Task: estimate the HSE06+D3 result for Si3U (Pm-3m, no. 221).
Answer: formation energy from the elements -0.5 eV atom⁻¹
Experiment gives it a formation enthalpy of -31.6 kcal/mol (298 K).

Task: estimate the r2SCAN+D4 result for Ba5In4S7Te4 (Imm2, no. 44).
Answer: formation energy from the elements -1.6 eV atom⁻¹

Task: estimate the vdW-DF3-opt2 result for AlC3Ta4 MAX phase.
Answer: formation energy from the elements -0.6 eV atom⁻¹

Q: What does vdW-DF2 give for NiSc (Pm-3m, no. 221)?
A: The formation energy from the elements is -0.6 eV atom⁻¹.
Measurements on it find a formation enthalpy of -89.3 kJ/mol (give or take 0.024, by direct synthesis calorimetry).